DFT results

bcc elemental iron, uud state
functional: PBEsol+SOC
magnetic moment: 0.72 μB per atom
measured: Fe (bcc, Im-3m): saturation moment per atom 2.2 μB